Relaxed structures from a DFT study of GaP (F-43m) with Si on 1.56% of the Ga sites (3.9×10²⁰ cm⁻³); periodic array of neutral dopants, at the undoped r2SCAN lattice

They can include metastable forms, forms that only their symmetry keeps from distorting, and reference structures, such as a clean host or a free molecule. Many lattices were held, and may come from another functional.

A doped cell (63 Ga, 64 P and 1 Si atoms), relaxed in r2SCAN on the undoped crystal's lattice:
128
Lattice="0 10.904 10.904 10.904 0 10.904 10.904 10.904 0" pbc="T T T"
Si 0 0 0
Ga 5.452 5.452 0
P 1.321 1.321 1.321
P 9.583 9.583 1.321
P 4.08 4.08 1.362
P 6.824 6.824 1.362
P 4.08 1.362 4.08
P 1.362 4.08 4.08
P 6.815 4.089 4.089
P 4.089 6.815 4.089
P 9.542 6.824 4.08
P 6.824 9.542 4.08
P 12.268 9.54 4.096
P 9.54 12.268 4.096
Ga 5.452 0 5.452
Ga 0 5.452 5.452
Ga 5.452 5.452 5.452
Ga 10.904 5.452 5.452
Ga 8.179 8.179 5.452
Ga 5.452 10.904 5.452
Ga 10.904 10.904 5.461
Ga 13.629 13.629 5.452
P 6.824 1.362 6.824
P 4.089 4.089 6.815
P 9.542 4.08 6.824
P 1.362 6.824 6.824
P 6.815 6.815 6.815
P 12.265 6.815 6.815
P 4.08 9.542 6.824
P 9.54 9.54 6.817
P 14.993 9.543 6.815
P 6.815 12.265 6.815
P 12.268 12.268 6.817
P 9.543 14.993 6.815
Ga 8.179 5.452 8.179
Ga 5.452 8.179 8.179
Ga 10.905 8.179 8.179
Ga 8.179 10.905 8.179
Ga 13.629 10.903 8.179
Ga 10.903 13.629 8.179
Ga 16.356 13.629 8.179
Ga 13.629 16.356 8.179
P 6.824 4.08 9.542
P 12.268 4.096 9.54
P 4.08 6.824 9.542
P 9.54 6.817 9.54
P 14.993 6.815 9.543
P 6.817 9.54 9.54
P 12.266 9.542 9.542
P 17.712 9.54 9.54
P 4.096 12.268 9.54
P 9.542 12.266 9.542
P 14.991 12.268 9.54
P 6.815 14.993 9.543
P 12.268 14.991 9.54
P 9.54 17.712 9.54
P 9.583 1.321 9.583
P 1.321 9.583 9.583
Ga 5.452 5.452 10.904
Ga 10.904 5.461 10.904
Ga 8.179 8.179 10.905
Ga 13.629 8.179 10.903
Ga 5.461 10.904 10.904
Ga 10.904 10.904 10.904
Ga 16.347 10.904 10.904
Ga 8.179 13.629 10.903
Ga 13.629 13.629 10.905
Ga 19.083 13.629 10.927
Ga 10.904 16.347 10.904
Ga 13.629 19.083 10.927
P 9.54 4.096 12.268
P 6.815 6.815 12.265
P 12.268 6.817 12.268
P 4.096 9.54 12.268
P 9.542 9.542 12.266
P 14.991 9.54 12.268
P 6.817 12.268 12.268
P 12.266 12.266 12.266
P 17.712 12.268 12.268
P 9.54 14.991 12.268
P 14.993 14.993 12.265
P 12.268 17.712 12.268
Ga 13.629 5.452 13.629
Ga 10.903 8.179 13.629
Ga 16.356 8.179 13.629
Ga 8.179 10.903 13.629
Ga 13.629 10.905 13.629
Ga 19.083 10.927 13.629
Ga 5.452 13.629 13.629
Ga 10.905 13.629 13.629
Ga 16.351 13.634 13.634
Ga 21.785 13.629 13.629
Ga 8.179 16.356 13.629
Ga 13.634 16.351 13.634
Ga 19.077 16.361 13.634
Ga 10.927 19.083 13.629
Ga 16.361 19.077 13.634
Ga 13.629 21.785 13.629
P 9.543 6.815 14.993
P 6.815 9.543 14.993
P 12.268 9.54 14.991
P 9.54 12.268 14.991
P 14.993 12.265 14.993
P 12.265 14.993 14.993
P 17.719 14.993 14.993
P 14.993 17.719 14.993
Ga 10.904 10.904 16.347
Ga 13.629 8.179 16.356
Ga 8.179 13.629 16.356
Ga 13.634 13.634 16.351
Ga 19.077 13.634 16.361
Ga 16.356 16.356 16.356
Ga 13.634 19.077 16.361
Ga 19.077 19.077 16.351
P 9.54 9.54 17.712
P 12.268 12.268 17.712
P 14.993 14.993 17.719
P 17.719 17.719 17.719
Ga 13.629 10.927 19.083
Ga 10.927 13.629 19.083
Ga 16.361 13.634 19.077
Ga 13.634 16.361 19.077
Ga 19.077 16.351 19.077
Ga 16.351 19.077 19.077
Ga 21.785 19.083 19.083
Ga 19.083 21.785 19.083
Ga 13.629 13.629 21.785
Ga 19.083 19.083 21.785
